{"compound": "β-Li3N", "space_group": "P63/mmc", "method": "DFT-r2SCAN", "average volume per atom [Å^3/atom]": 8.4, "experimental value": "Li3N (P6/mmm): volume = 11.36 Å³/atom (diffraction)"}
{"compound": "RbCuCdS2", "space_group": "P3m1", "system": "no spin", "method": "DFT-r2SCAN", "average volume per atom [Å^3/atom]": 23.6}
{"compound": "K3Sb2(NO3)2F7", "space_group": "C2/m", "method": "r2SCANh", "average volume per atom [Å^3/atom]": 14.9, "experimental value": "volume = 15.31 Å³/atom (diffraction)"}
{"compound": "Cd2HfO6Ti", "space_group": "R3, No. 146", "method": "DFT-r2SCAN", "average volume per atom [Å^3/atom]": 12.0}
{"compound": "Zr(SO4)2", "space_group": "P-3m1", "method": "r2SCAN+D4", "average volume per atom [Å^3/atom]": 13.1, "experimental value": "Zr(SO4)2 (Pnma): volume = 11.60 Å³/atom (diffraction)"}
{"compound": "Co2S4Zn", "space_group": "Pnma, No. 62", "method": "DFT-r2SCAN", "average volume per atom [Å^3/atom]": 15.5}
{"compound": "AgLuMgTe3", "space_group": "R3m, No. 160", "method": "DFT-r2SCAN", "average volume per atom [Å^3/atom]": 31.9}
{"compound": "Cr5CsSe2Te6", "space_group": "C2/m, No. 12", "method": "DFT-PBE", "average volume per atom [Å^3/atom]": 26.5}
{"compound": "TiPd2Zn", "space_group": "P63/mmc", "method": "DFT-r2SCAN", "average volume per atom [Å^3/atom]": 15.7}
{"compound": "NiPdS2", "space_group": "P-4m2, No. 115", "method": "DFT-r2SCAN", "average volume per atom [Å^3/atom]": 17.2}
{"compound": "Cl4O3S2", "space_group": "P-1, No. 2", "method": "r2SCAN+D4", "average volume per atom [Å^3/atom]": 20.7}
{"compound": "BiCu2O4", "space_group": "I4_1/a, No. 88", "method": "r2SCAN+rVV10", "average volume per atom [Å^3/atom]": 11.4}
{"compound": "Sn7Ti10", "space_group": "P-31m, No. 162", "method": "DFT-r2SCAN", "average volume per atom [Å^3/atom]": 19.1}
{"compound": "NaO3Sb", "space_group": "C2/m, No. 12", "method": "DFT-r2SCAN", "average volume per atom [Å^3/atom]": 14.3, "experimental value": "NaO3Sb (R-3): volume = 12.92 Å³/atom (diffraction)"}
{"compound": "ReTaTe2", "space_group": "P-6, No. 174", "method": "r2SCAN+rVV10", "average volume per atom [Å^3/atom]": 27.3}
{"compound": "BeH4O4Sr", "space_group": "P2_1, No. 4", "method": "DFT-r2SCAN", "average volume per atom [Å^3/atom]": 8.9, "experimental value": "BeH4O4Sr (I41/acd): volume = 9.79 Å³/atom (293 K, diffraction)"}
{"compound": "B4Hf3O12", "space_group": "I432, No. 211", "method": "DFT-r2SCAN", "average volume per atom [Å^3/atom]": 11.0}
{"compound": "Ba2CCrO5", "space_group": "P-42_1m, No. 113", "method": "r2SCAN+U+rVV10", "average volume per atom [Å^3/atom]": 14.3}
{"compound": "As2BaSi2", "space_group": "P4_2mc, No. 105", "method": "r2SCAN+rVV10", "average volume per atom [Å^3/atom]": 24.9}
{"compound": "Li2CrN2", "space_group": "Ibam", "method": "DFT-r2SCAN", "average volume per atom [Å^3/atom]": 10.3}
{"compound": "K2PtAs2", "space_group": "Cmcm", "system": "no spin", "method": "DFT-PBE", "average volume per atom [Å^3/atom]": 29.1}
{"compound": "H6K2NiRu", "space_group": "Fm-3m, No. 225", "method": "r2SCAN+rVV10", "average volume per atom [Å^3/atom]": 10.0}
{"compound": "K2Be2O3", "space_group": "I213", "method": "DFT-HSE06", "average volume per atom [Å^3/atom]": 15.2}
{"compound": "N3ScW", "space_group": "Pnma, No. 62", "method": "DFT-r2SCAN", "average volume per atom [Å^3/atom]": 10.9}